DFT-PBE gives Ga₂Al₃P₂As₃ [R3m] a mean atomic volume of 22.5 Å³ per atom.
BLYP gives LiLaTi2O6 [I-42m] a mean atomic volume of 11.9 Å³ per atom.
r2SCAN+D3(BJ)-ATM gives TiSi₃O₈ [P4̄m2] (atomic ordering with P4̄m2 symmetry) a mean atomic volume of 18.5 Å³ per atom.
DFT-r2SCAN predicts that delta-NbN has a mean atomic volume of 11.0 Å³ per atom. When it is measured, the volume is 10.47 Å³/atom (diffraction).
rev-vdW-DF2 predicts that AgInClBr [Amm2] (uniaxially strained by -1.5% along [100]) has a mean atomic volume of 27.8 Å³ per atom.
RPBE predicts that CdHgSTe [P4/mmm] (under 4.5 GPa pressure) has a mean atomic volume of 23.9 Å³ per atom.
DFT-r2SCAN gives In₃AlP₂N₂ [Ima2] a mean atomic volume of 18.9 Å³ per atom.
DFT-PBEsol predicts that CrB-type CaSi (under 2 GPa pressure) has a mean atomic volume of 22.3 Å³ per atom. Experiment gives CaSi (Cmcm) at ambient pressure a volume of 24.22 Å³/atom (diffraction).
DFT-PBEsol predicts that rock-salt KH has a mean atomic volume of 22.0 Å³ per atom. Experiment gives it a volume of 23.15 Å³/atom (diffraction).
DFT-PBEsol gives LuGa₂AlO₆ [Cm] a mean atomic volume of 11.6 Å³ per atom.
DFT-PBEsol gives HfTi₃O₈ [C222] (under 4 GPa pressure) a mean atomic volume of 11.8 Å³ per atom.
DFT-PBE predicts that Sb2AsPO10 [C2] has a mean atomic volume of 13.5 Å³ per atom.
DFT-PBEsol predicts that fluorite-type CoSi₂ [Fm3̄m] has a mean atomic volume of 12.5 Å³ per atom. Measurements on it find a volume of 12.87 Å³/atom (diffraction).
SevenNet-0 (machine-learned potential) gives Ti₂TaAl₃ [Pmmm] ((100) in-plane biaxial strain of +1%) a mean atomic volume of 16.5 Å³ per atom.
DFT-PBE predicts that Hf₃Co₂Si₃ [Cmcm] has a mean atomic volume of 15.3 Å³ per atom.
PBE+D3(BJ) gives Mg₂ZnO₃ [P3̄m1] a mean atomic volume of 9.6 Å³ per atom.